Calculated properties

When SnGePb (Imm2) is calculated with PET-OMat-S (machine-learned potential), the volume is 34 Å³/atom. We ran PET-MAD-S 1.6 (machine-learned potential) on Sr2Y2CP2 (P-6m2) (uniaxial strain ε = -1.5% along [1-100]) and found that its volume is 27 Å³/atom. When Hg4SeTe3 (P3m1) is calculated with DFT (PBEsol), the volume is 33 Å³/atom. When PbSn4S2Te3 (I4mm) is calculated with PET-MAD-S 1.6 (machine-learned potential), the volume is 31 Å³/atom. We ran PET-OMat-S (machine-learned potential) on ordered Sc0.625In0.375N (Pmm2) (uniaxial strain ε = +1.6% along [010]) and found that its volume is 12 Å³/atom. When hcp Ag (P6_3/mmc) is calculated with DFT (PBEsol), the volume is 17 Å³/atom. In the lab, Ag (P63/mmc) shows a volume of 17.81 Å³/atom (diffraction). When sphalerite ZnSe is calculated with RPBE, the volume is 25 Å³/atom. In experiments on ZnSe (F-43m), the volume is 22.76 Å³/atom (diffraction). When ZrSnO4 (Cmmm) is calculated with PET-OMat-S+D3(BJ) (machine-learned potential), the volume is 13 Å³/atom. We ran DFT-LDA on Hf3InN4 (Pm-3m) and found that its volume is 12 Å³/atom. When anatase TiO2 (I41/amd) (at 9 GPa) is calculated with rSCAN, the volume is 11 Å³/atom. Measurements on TiO2 (I41/amd) at ambient pressure find a volume of 11.36 Å³/atom (diffraction). We ran MACE-MPA-0 (machine-learned potential) on Sr2GaTaO6 (Fm-3m) and found that its volume is 13 Å³/atom. Experimentally, Sr2GaTaO6 (I4/m) has a volume of 12.27 Å³/atom (298 K, diffraction). When SrMg2Bi2 (P-3m1) (uniaxial strain ε = +1.2% along [11-20]) is calculated with DFT (PBEsol), the volume is 32 Å³/atom. When PbHgSeTe (P3m1) is calculated with DFT (PBEsol) (remark: doubtful), the volume is 36 Å³/atom. When AuCu9Ga2 (P3m1) (-0.8% biaxial strain in the (0001) plane) is calculated with PET-OMAD-S (machine-learned potential), the volume is 13 Å³/atom. We ran PET-OMat-S (machine-learned potential) on Mo4AlSe8 (F-43m) and found that its volume is 21 Å³/atom. When ordered In0.2Ga0.6Al0.2Sb (R3m) is calculated with DFT (PBE), the volume is 31 Å³/atom. We ran DFT (PBEsol) on Al2InN3 (P-3m1) and found that its volume is 10 Å³/atom. When hexagonal perovskite NaBa3Ru2O9 is calculated with DFT (PBE) (remark: not the ground state), the volume is 15 Å³/atom. Experiment gives NaBa3Ru2O9 (P63/mmc) a volume of 14.40 Å³/atom (293 K, diffraction). We ran MACE-MPA-0 (machine-learned potential) on HfTi2TaSi4 (Pmmm) and found that its volume is 16 Å³/atom. When YFeS3 (Pm-3m) is calculated with DFT (PBE), the volume is 19 Å³/atom. When NbCo2Ni (P4/mmm) is calculated with r2SCAN+rVV10, the volume is 12 Å³/atom. We ran DFT (PBEsol) on Cd3SeTe2 (P3m1) and found that its volume is 32 Å³/atom. When KMnSb (P4/nmm) is calculated with r2SCAN+rVV10, the volume is 29 Å³/atom. In the lab, it shows a volume of 29.00 Å³/atom (diffraction). When PtNi3Al4 (R3) is calculated with DFT (PBE), the volume is 13 Å³/atom. We ran GFN1-xTB (tight binding) on ordered Si3.5Ge0.5C3 (Cm) and found that its volume is 13 Å³/atom. We ran PBE+D3(BJ) on BiSb3Se3Te3 (R3m) (uniaxial strain ε = +0.8% along [100]) and found that its volume is 29 Å³/atom. We ran PET-OMat-S (machine-learned potential) on InF3 (R-3c) and found that its volume is 16 Å³/atom. As measured, it has a volume of 15.19 Å³/atom (diffraction). When ordered Ba0.5Sr0.5TiO3 (P4/mmm) (uniaxial strain ε = -1.2% along [100]) is calculated with rigid-ion Morse (force field), the volume is 12 Å³/atom. We ran revPBE+U on CuAlO2 (R3m) and found that its volume is 12 Å³/atom. When CuAlO2 (R-3m) is measured, the volume is 10.04 Å³/atom (diffraction). We ran DFT (PBEsol) on Ti2ZnSn (Pmmm) and found that its volume is 17 Å³/atom. When CoNiSi4 (P4/mmm) (uniaxial strain ε = -0.75% along [100]) is calculated with GFN1-xTB (tight binding), the volume is 14 Å³/atom. When AuLi2AsS4 (P-42m) is calculated with DFT (PBEsol), the volume is 20 Å³/atom.